Computed values

At the HSE06 level, BeHg<sub>4</sub>S<sub>5</sub> (space group P3m1, No. 156) (remark: doubtful: it includes the strain energy of another functional's geometry) shows a formation energy of -0.29 eV/atom.
At the PBEsol+DMFT level, MnGe2 (space group I4/mmm) shows a largest lasting moment of a d shell in the paramagnet of 1.233 μB, a largest instantaneous moment of a d shell of 2.218 μB and a mass enhancement of the quasiparticles of 3.541.
At the PBEsol level, CdCrRu<sub>2</sub>Zn (space group Pmmn, No. 59) shows a formation energy of 0.10 eV/atom.
According to GAM, Ni3Pt2Ag (space group Cm) has a theoretical band gap of 0.00 eV.
According to PET-MAD-S 1.6 (machine-learned potential), C<sub>3</sub>Nb<sub>3</sub>Ti (space group R3m, No. 160) (remark: without LO-TO splitting) has a highest zone-center phonon of 654 cm-1.
According to LDA, Fe<sub>3</sub>HfTa<sub>2</sub> (space group P4/mmm, No. 123) has a lowest optical phonon at the zone centre (negative if imaginary) of 70.84 cm⁻¹.
At the HSE06 level, Fe<sub>2</sub>MnSi<sub>3</sub> (space group Cmmm, No. 65) (remark: doubtful; without LO-TO splitting) shows a highest zone-center phonon of 418 cm-1.
Experimentally, Li3N (P6/mmm) has a volume of 11.36 Å³/atom (diffraction). At the PBEsol level, Li<sub>3</sub>N (space group P6/mmm, No. 191) shows a volume of 10.8 Å³/atom.